First-principles data

Formula	Symmetry	Method	Volume [Å³ per atom]	experiment
Ge2 La1 Li5	R$\bar{3}$m	r2SCAN+rVV10	20	-
N2 Pa1	P1	r2SCAN	13	-
Ag2 Ca1 Ge2	I4/mmm	r2SCAN	20	volume = 20.49 Å³/atom (diffraction)
CaIrO3-type ferric oxide	-	r2SCAN+U	10	Fe2O3 (R-3c): volume = 10.06 Å³/atom (diffraction)
Li5SiN3	C2/m	PBE	9	-
scandium borate (ScBO$_3$)	R32	r2SCAN	10	ScBO3 (R-3c): volume = 9.93 Å³/atom (diffraction)
TiTcAl2	Fm-3m	r2SCAN	15	-
Lu1 O3 Sb1	Pnma	r2SCAN	14	-